AgPd2S4 (space group P2/m, No. 10)
functional: DFT-HSE06
calculated band gap Eg: 0.6 eV

Pd3Se4 (space group C2/m, No. 12), -1.5% axial strain in the [100] direction
functional: PBEsol+DMFT
calculated band gap Eg: 0.0 eV

AlGeMn (space group Pmmn, No. 59), ↑↑ spin arrangement
functional: HISS
calculated band gap Eg: 0.0 eV
observed: AlGeMn (P4/nmm): band gap = 0 eV (metallic, no gap)

As4GaIn3 (space group I4/mmm, No. 139), 2 GPa
functional: DFT-HSE06
calculated band gap Eg: 0.0 eV
observed: In0.75Ga0.25As (alloy, F-43m) at ambient pressure: band gap = 0.57 eV (12 K, band-to-band photoluminescence peak)

AuCuLi8 (space group I4_1/a, No. 88), ε_biax = +1% in the (001) plane, all other strains zero
functional: DFT-r2SCAN
calculated band gap Eg: 0.0 eV

stannite-type CuMn2InSe4 (space group I-42m), -0.5% uniaxial strain along [110]
functional: LC-ωPBE
calculated band gap Eg: 6.4 eV

half-Heusler BiErNi (space group F-43m, No. 216)
functional: PBEsol+U+SOC
calculated band gap Eg: 0.0 eV

BiCu2SbSr2 (space group P-4m2, No. 115)
functional: DFT-r2SCAN
remark: doubtful: the gap is so narrow that the bands may be crossed or inverted
calculated band gap Eg: 0.1 eV